Simulation summary

With GGA-PBE, we obtain for BaCaSn₂O₆ (P4/mmm, no. 123) an atomic volume of 14.0 Å3/atom. With PET-OMat-S+D3(BJ) (machine-learned potential), we obtain for hexagonal WSi₂ an atomic volume of 13.2 Å3/atom. When WSi2 (I4/mmm) is measured, the volume is 13.48 Å³/atom (diffraction). With MACE-MPA-0+D3(BJ) (machine-learned potential), we obtain for InGaSSe (P3m1) (+2.4% biaxial strain in the (0001) plane) an atomic volume of 27.0 Å3/atom. With GGA-PBEsol, we obtain for Ni₃Cu₃Sn₂ (Pm, no. 6) an atomic volume of 13.0 Å3/atom. With GFN1-xTB (tight binding), we obtain for Ga₄HfO₈ (C2/m, no. 12) an atomic volume of 12.2 Å3/atom. With r²SCAN+rVV10, we obtain for Hf₃SnO₈ (Pm-3m, no. 221) an atomic volume of 10.7 Å3/atom. With SevenNet-l3i5 (machine-learned potential), we obtain for CoCu₃ (Pmmm, no. 47) ((001)-plane biaxial strain: +3%) an atomic volume of 12.0 Å3/atom. With revTPSS, we obtain for WMo₇N₈ (P3m1, no. 156) ((0001)-plane biaxial strain: -4.5%) an atomic volume of 9.5 Å3/atom.